Task: estimate the PBEsol result for InCr<sub>2</sub> (I4/mmm) (+3.6% shear strain between [100] and [001]).
Answer: electronic density of states near the Fermi level (within about 0.2 eV) 0.911 states/eV per atom, ⟨v<sub>F</sub>⟩ 2.775 10⁵ m/s, strain energy per atom 5.617 meV atom⁻¹ and stress in shear 3.524 GPa

Q: What does SevenNet-l3i5 (machine-learned potential) give for NaBiF2Cl2 (P4mm)?
A: The average volume per atom is 18 A^3/atom.

Task: estimate the SevenNet-l3i5 (machine-learned potential) result for Cd<sub>3</sub>Mg<sub>4</sub>O<sub>7</sub> (R-3m).
Answer: bulk elastic modulus 147 GPa

Q: What does SCAN give for VTl<sub>2</sub>CS (P-6m2) (spins ferromagnetic)?
A: The electronic density of states near the Fermi level (within about 0.4 eV) is 0.155 states/eV per atom and the spin polarisation of the electronic states near the Fermi level is 30.44 %.

Q: What does GFN1-xTB (tight binding) give for In2PAs (P-4m2) (+1.5% biaxial strain in the (001) plane) (remark: without LO-TO splitting)?
A: The highest phonon wavenumber at q = 0 (without LO–TO splitting) is 322 cm^-1.

When InPd (B2, Pm-3m) at ambient pressure is measured, the band gap is 0 eV (a metal, no gap).
Q: What does PBEsol give for CsCl-type InPd (at 10 GPa)?
A: The calculated E<sub>g</sub> is 0.0 eV.

Measurements on MoC (NaCl type, Fm-3m) find a band gap of 0 eV (a metal, no gap).
Task: estimate the MS2 result for gamma-molybdenum monocarbide (P-6m2).
Answer: calculated E<sub>g</sub> 0.0 eV

As measured, ZrSi (Pnma) has a volume of 17.41 Å³/atom (diffraction).
Q: What does r2SCAN give for alpha-ZrSi (Pnma)?
A: The average volume per atom is 18 A^3/atom.

Task: estimate the GFN1-xTB (tight binding) result for BP (boron phosphide) (P-6m2) (started as WC type).
Answer: electronic density of states near the Fermi level (within about 0.2 eV) 0.418 states/eV per atom, ⟨v<sub>F</sub>⟩ 10.34 10⁵ m/s and total energy per atom referenced to the wurtzite (B4) structure 1141 meV atom⁻¹

Task: estimate the optB88-vdW result for W<sub>2</sub>N (ditungsten nitride) (P-31m) (-1% biaxial strain in the (0001) plane) (remark: doubtful).
Answer: electronic density of states near the Fermi level (within about 0.2 eV) 0.620 states/eV per atom

Task: estimate the LDA result for ZrCdO<sub>2</sub>Se (P4/mmm).
Answer: average volume per atom 18 A^3/atom

Q: What does SevenNet-l3i5+D3(BJ) (machine-learned potential) give for TaAlCa<sub>2</sub>O<sub>6</sub> (P4/mmm) (remark: without LO-TO splitting)?
A: The highest phonon wavenumber at q = 0 (without LO–TO splitting) is 815 cm^-1.

Task: estimate the PBE result for Al<sub>8</sub>Fe<sub>4</sub>Ca (Fmm2).
Answer: ΔE<sub>f</sub> -0.4 eV/atom

In the lab, unstrained Fe4N (E2_1 cubic, Pm-3m) shows an ordered moment of 2.98 μB (for Fe, 1a site).
Task: estimate the rSCAN result for Fe<sub>4</sub>N (tetrairon nitride) (Pm-3m) (-0.5% uniaxial strain along [001]).
Answer: electronic density of states near the Fermi level (within about 0.2 eV) 0.585 states/eV per atom, spin polarisation of the electronic states near the Fermi level -68.60 % and maximum local spin moment 3.042 μ_B

In the lab, P4O6 (P21/m) shows a formation enthalpy of -1640.1 kJ/mol (derived using P4O10 formation enthalpy of -2983.1 kJ/mol).
Task: estimate the rev-vdW-DF2 result for P<sub>2</sub>O<sub>3</sub> (diphosphorus trioxide) (Fd-3m).
Answer: ΔE<sub>f</sub> -1.6 eV/atom

Q: What does optB88-vdW give for NbW<sub>3</sub>S<sub>5</sub>Se<sub>3</sub> (P3m1)?
A: The average volume per atom is 20 A^3/atom.

Q: What does PBEsol give for GaP (gallium(III) phosphide) (R-3m) (+2% biaxial strain in the (11-20) plane, other dimensions held)?
A: The minimum optical phonon frequency ω<sub>min</sub> at the Γ point (imaginary modes negative) is 73.84 cm^-1.

Task: estimate the PET-MAD-S 1.6 (machine-learned potential) result for Zn<sub>6</sub>S<sub>3</sub>Se<sub>2</sub>Te (P3m1).
Answer: minimum optical phonon frequency ω<sub>min</sub> at the Γ point (imaginary modes negative) 33.17 cm^-1

Task: estimate the rSCAN result for cubic hafnium dioxide.
Answer: average electron effective mass 0.86 m₀

Task: estimate the PBE result for SnCr<sub>3</sub>O<sub>8</sub> (Pmmm).
Answer: calculated E<sub>g</sub> 0.0 eV

Q: What does PBEsol give for K<sub>2</sub>SbNbO<sub>6</sub> (P4/mmm) (at 15 GPa)?
A: The lattice parameter a is 3.892 Å, the lattice parameter c is 7.752 Å, the theoretical density is 5.499 g/cc, the mean NN distance is 2.102 Å, the shortest O–neighbor distance in the first coordination shell is 1.937 Å and the longest O–neighbour distance in the first coordination sphere is 1.946 Å.

Task: estimate the optB86b-vdW result for MgNaAs (P4/nmm) (-2.25% biaxial strain in the (001) plane, other dimensions held).
Answer: calculated E<sub>g</sub> 1.2 eV

Experimentally, unstrained BaCl2 (Pnma) has a static permittivity of 11.4 (293 K, anhydrous, at 60 MHz).
Task: estimate the PBEsol result for BaCl<sub>2</sub> (barium chloride) (Pnma) (-3.6% biaxial strain in the (001) plane).
Answer: ε<sub>s</sub> 9

Q: What does PBE give for NiCo<sub>2</sub>Ir (Pmm2)?
A: The ΔE<sub>f</sub> is 0.0 eV/atom.